- Zr2N2Te in P63/mmc, at 15 GPa: r²SCAN (remark: without LO-TO splitting) ω_max(Γ) 639 cm^-1
- Sr₃Hg₂Mg₂P₄ in P3̄m1: HSE06 (remark: without LO-TO splitting) ω_max(Γ) 329 cm^-1
- Ba₂CuO₃ in Immm: PBEsol (remark: without LO-TO splitting) ω_max(Γ) 469 cm^-1
- Hf2ZrNbN4 in P4mm: PET-OMat-S (machine-learned potential) (remark: without LO-TO splitting) ω_max(Γ) 566 cm^-1
- CrAu₃ in Pm3̄m: PET-OMat-S (machine-learned potential) (remark: without LO-TO splitting) ω_max(Γ) 172 cm^-1
- TaVPd₂Al₂ in P4̄m2: vdW-DF3-opt2 (remark: without LO-TO splitting) ω_max(Γ) 320 cm^-1
- TiRh5 in Cmmm, at 5 GPa: HSE06 (remark: without LO-TO splitting) ω_max(Γ) 280 cm^-1
- Sb₄O₄TeS in Cmmm: SevenNet-0 (machine-learned potential) (remark: without LO-TO splitting) ω_max(Γ) 408 cm^-1
- PbCd₃Se₃Te in Pmm2, +3% biaxial strain in (010), no Poisson relaxation: PBEsol (remark: without LO-TO splitting) ω_max(Γ) 161 cm^-1
- KSe₈ in I4/mmm: r²SCAN (remark: without LO-TO splitting) ω_max(Γ) 371 cm^-1
- Y₂Cu₂Sn in Cmmm: HSE06 (remark: without LO-TO splitting) ω_max(Γ) 187 cm^-1
- ZnCdAl₂Br₈ in P1: rVV10 (remark: without LO-TO splitting) ω_max(Γ) 419 cm^-1
- Ti₃Co₂Ir₃ in P6̄2m: PBEsol (remark: without LO-TO splitting) ω_max(Γ) 284 cm^-1
- Eu₂Mg₂SiGe in Pmc2₁: r²SCAN (remark: without LO-TO splitting) ω_max(Γ) 280 cm^-1
- 3R-MoS₂: rev-vdW-DF2 (remark: without LO-TO splitting) ω_max(Γ) 457 cm^-1; vs measured: MoS2 (P63/mmc): highest zone-centre phonon 470 cm⁻¹ (300 K, infrared reflectivity)
- Ca₂CdO₃ in Immm: SevenNet-0 (machine-learned potential) (remark: without LO-TO splitting) ω_max(Γ) 393 cm^-1
- Ti₅Ru in Cmmm: PET-OMat-S (machine-learned potential) (remark: without LO-TO splitting) ω_max(Γ) 258 cm^-1
- Ni₄MnGe₃ in Im3̄m: PBEsol (remark: not the ground state; without LO-TO splitting) ω_max(Γ) 258 cm^-1
- YCo₄Ga in F4̄3m, uniaxial [001] strain of -1%: r²SCAN (remark: without LO-TO splitting) ω_max(Γ) 287 cm^-1
- Mg₂Cd₂HgSeTe₄ in Cm, (010)-plane biaxial strain: -3%: r²SCAN (remark: without LO-TO splitting) ω_max(Γ) 295 cm^-1
- Ag₂HgGeTe₄ in I4̄2m, in the Ag₂HgSnTe₄ lattice: PET-OMat-S (machine-learned potential) (remark: without LO-TO splitting) ω_max(Γ) 190 cm^-1
- Nb₅Mo in Cmmm, uniaxial [010] strain of -3.6%: MACE-MPA-0 (machine-learned potential) (remark: without LO-TO splitting) ω_max(Γ) 226 cm^-1
- MnAlGe in Pnma, on the lattice of MnAlSi: r²SCAN (remark: without LO-TO splitting) ω_max(Γ) 503 cm^-1
- In₃As₂Sb in Imm2: r²SCAN (remark: without LO-TO splitting) ω_max(Γ) 216 cm^-1
- NbW2Mo in F-43m: HISS (remark: without LO-TO splitting) ω_max(Γ) 269 cm^-1
- TaCoPtZn in I4̄m2: r²SCAN (remark: without LO-TO splitting) ω_max(Γ) 219 cm^-1
- TiPtAl in P6₃/mmc, uniaxial [112̄0] strain of +1.2%: PET-MAD-S 1.6 (machine-learned potential) (remark: without LO-TO splitting) ω_max(Γ) 335 cm^-1
- Sr₃GaO in Pm3̄m: r²SCAN (remark: without LO-TO splitting) ω_max(Γ) 250 cm^-1
- Ce₂NBi in P4/nmm: MACE-MPA-0 (machine-learned potential) (remark: without LO-TO splitting) ω_max(Γ) 378 cm^-1
- BaLaTe₂ in R3̄m, (0001)-plane biaxial strain: -1%: SevenNet-0 (machine-learned potential) (remark: without LO-TO splitting) ω_max(Γ) 103 cm^-1
- ZrV₂Mo₃ in Cmmm: PBEsol (remark: without LO-TO splitting) ω_max(Γ) 272 cm^-1
- GaAlB₂P₄ in Amm2: r²SCAN (remark: without LO-TO splitting) ω_max(Γ) 677 cm^-1